DFT results

Task: estimate the DFT (r2SCAN) result for SmPd₂Ga₃ (P6/mmm).
Answer: atomic volume 17.6 Å3/atom

Q: What does DFT-PBEsol give for V₈Sn (R3̄)?
A: The atomic volume is 13.8 Å3/atom.

Task: estimate the DFT (r2SCAN) result for a (110) slab of Sc₃Cu (Pnma).
Answer: E_surf 1.52 J m⁻²

Q: What does Boltzmann equation in r2SCAN give for ordered Cd₀.₂Zn₀.₈O (I4̄m2)?
A: The κ_ph anisotropy ratio (max/min, 300 K, r2SCAN-BTE) is 2.34, the lowest principal lattice thermal conductivity at 300 K from the phonon Boltzmann equation with r2SCAN force constants is 8.03 W m⁻¹ K⁻¹, the mean phonon Γ/ω (r2SCAN, 300 K) is 0.9 % and the Tr(κ_L)/3 at 300 K from DFT (r2SCAN) and the Boltzmann transport equation is 15.20 W m⁻¹ K⁻¹.

Q: What does DFT (r2SCAN) give for a (210) slab of RbAu₃Ga₂ (Pnma)?
A: The E_surf is 0.58 J m⁻².

Q: What does phonons at Γ and the response to a field (r2SCAN+rVV10) give for chalcopyrite ZnSnP2 (I-42d)?
A: The DC dielectric constant specified in the AMSET settings is 12.7 and the ħω_po is 42 meV.

Q: What does Boltzmann equation in the hybrid HSE06 give for MgCN₂ (R3̄m)?
A: The fractional contribution of the wave-like channel to κ_ph at T = 300 K (BTE, HSE06 force constants) is 1.21 %, the highest-to-lowest directional ratio of lattice thermal conductivity κ_l at 300 K obtained by solving the BTE with HSE06 is 1.33, the phonon thermal conductivity κ_ph in the direction where it is lowest, from the Boltzmann equation with HSE06 at 300 K is 19.77 W m⁻¹ K⁻¹, the HSE06-BTE average phonon linewidth normalized by frequency at 300 K is 1.19 %, the HSE06-BTE ⟨κ_l⟩ at 300 K is 21.92 W m⁻¹ K⁻¹ and the HSE06 mean lattice thermal conductivity κ_lat at 300 K including boundary scattering in 20 nm grains is 10.82 W m⁻¹ K⁻¹.

Task: estimate the DFT (r2SCAN) result for ScAg₄ (I4/m).
Answer: density ρ 8.92 g/cc, atomisation energy per atom 3.29 eV atom⁻¹ and electronic density of states at the Fermi level N(E_F) 0.36 per eV per atom

Task: estimate the DFT (r2SCAN) result for stannite Cu₂CdSiTe₄.
Answer: r2SCAN phonon thermal conductivity in the a direction at 300 K from Boltzmann transport theory 5.29 W m⁻¹ K⁻¹, r2SCAN lattice thermal conductivity κ_L in the b direction at 300 K from the phonon Boltzmann equation 5.29 W m⁻¹ K⁻¹, r2SCAN BTE lattice thermal conductivity along c at 300 K 4.12 W m⁻¹ K⁻¹, MFP below which phonons contribute 50% of κ_lat at 300 K (r²SCAN, BTE) 117.3 nm, directionally averaged lattice thermal conductivity κ_l at 300 K for a monoisotopic composition (Peierls–Boltzmann equation, r2SCAN) 4.98 W m⁻¹ K⁻¹ and four-phonon contribution to the total scattering rate of heat-carrying phonons at 300 K (r2SCAN) 16.9 %

Q: What does hybrid DFT (HSE06) give for Ca₅Al₆O₁₄ (Cmc2₁)?
A: The atomic volume is 12.8 Å3/atom.
Measurements on it find a volume of 12.70 Å³/atom (diffraction).

Task: estimate the DFT (r2SCAN) result for the (013) surface of ScReAl (Imma).
Answer: work function Φ 4.21 eV

Q: What does r2SCAN, for the best-conducting or the mean polarisation give for InGe₂Te₃ (Immm) (remark: above a zero of ε1 at 0.55 eV that is too damped to count)?
A: The first plasmon energy E_p (best-conducting or mean polarisation) is 15.43 eV.

Task: estimate the r2SCAN+rVV10 result for Pb₅Sb₈S₁₇ (C2/c) (remark: without LO-TO splitting).
Answer: highest-frequency Γ mode without LO–TO splitting 337 1/cm

Task: estimate the a fit to the RPA's screening (on r2SCAN's bands) result for CaNb2O4 (Pbcm).
Answer: screening wavenumber 1.39 Å⁻¹

Q: What does r2SCAN with independent particles and HSE06's gap, where absorption reaches 1 per μm give for stannite-type CuZn₂GaSe₄ (gap: HSE06, wavelength: 589, thickness: 500)?
A: The photon energy at which the absorption coefficient reaches 1 μm⁻¹ is 1.88 eV.

Q: What does r2SCAN, from the optical spectrum give for Zr₃InC₂ MAX phase?
A: The free-carrier plasma energy is 3.56 eV.

Q: What does r2SCAN+U give for LiVSiO₄ (Cmcm)?
A: The net magnetization is 0.00 μB/atom.

Task: estimate the Boltzmann equation in the hybrid HSE06, with Ag's mass set to 63.5 result for AgAl₃As₂Se₂ (P4̄m2) (temperature: 300, grain: 20, mass of: Ag, mass: 63.5).
Answer: κ_l,avg (grain size 20 nm, T = 300 K, BTE/HSE06, mass of one species changed) 1.77 W m⁻¹ K⁻¹

Task: estimate the r2SCAN+rVV10 result for AgAsSe2 (R-3m).
Answer: transport spin polarization (negative if minority spins dominate) 0.00 %, rms electron velocity at the Fermi level 2.75 10⁵ m/s, smallest unscreened plasma frequency for any polarisation direction 0.31 eV, intraband plasma frequency for a-axis polarisation 0.37 eV, ω_p,b 0.37 eV and plasma frequency along the c axis 0.31 eV

Task: estimate the r2SCAN+rVV10 result for K₂GeSe₄ (P2₁/c).
Answer: calculated VBM–CBM gap 2.10 eV

Task: estimate the DFT (r2SCAN) result for a (001) slab of zabuyelite (Li₂CO₃).
Answer: ionization energy 6.39 eV

Task: estimate the DFT (r2SCAN) result for LuOF (P2₁/c).
Answer: mean sound velocity (Debye average) 2.97 km/s, longitudinal sound velocity along the fastest direction 5.50 km/s, min. single-crystal sound speed (all directions) 2.04 km/s, polycrystalline specific acoustic impedance ρv_L 44.4 MRayl and minimum lattice thermal conductivity at 300 K (Cahill model) 0.92 W m⁻¹ K⁻¹

Task: estimate the r2SCAN, harmonic result for Sn₅W₈O₂₂ (P6₃/m) (element: Sn).
Answer: square root of the one-axis MSD of tin atoms at 298 K calculated with the r²SCAN functional 0.089 angstrom

Q: What does DFT (r2SCAN) give for AlB2-type NbB₂ (P6/mmm)?
A: The shear modulus is 210 GPa and the Young's modulus (Y) is 510 GPa.
In experiments on it, the Young's modulus is 539 GPa (powder).

Q: What does HISS give for rock-salt HgS?
A: The band gap calculated with HISS is 0.00 eV.
Measurements on HgS (P3221) find a band gap of 2.27 eV (roughly, an optical gap, at an unstated temperature).

Task: estimate the DFT (r2SCAN) result for GdMo2SiC (Cmcm).
Answer: density ρ 7.92 g/cc, energy above the lowest-energy combination of other phases 18 meV/atom, atomisation energy per atom 5.97 eV atom⁻¹ and electronic density of states at the Fermi level N(E_F) 0.44 per eV per atom

Task: estimate the DFT (r2SCAN) result for ScTi₉N₉ (P1̄).
Answer: density ρ 5.19 g/cc, energy above the lowest-energy combination of other phases 18 meV/atom, atomisation energy per atom 6.60 eV atom⁻¹ and electronic density of states at the Fermi level N(E_F) 0.40 per eV per atom

Q: What does DFT (r2SCAN) give for V5C2 (C2/c)?
A: The λ_ep⟨(ħω)²⟩ with the r²SCAN functional is 339 meV² and the r2SCAN logarithmically averaged phonon energy ħω_log is 27.0 meV.

Q: What does DFT (r2SCAN) give for a (101̄2) slab of Nb₅N₆ (P6₃/mcm)?
A: The work function Φ is 3.35 eV.

Q: What does DFT (r2SCAN) give for CoPdO₂ delafossite?
A: The K_0 is 229 GPa.
When it is measured, the bulk modulus is 224 GPa (3-layer polytype, powder, high-pressure XRD to 10 GPa).

Task: estimate the DFT (r2SCAN) result for Bi4As2Se3 (P-3m1).
Answer: shear modulus 20 GPa and Young's modulus (Y) 50 GPa

Task: estimate the hybrid DFT (HSE06) result for Sb2Se3 (P21/c).
Answer: calculated VBM–CBM gap 1.46 eV
As measured, Sb2Se3 (orthorhombic, Pnma) has a band gap of 1.2 eV.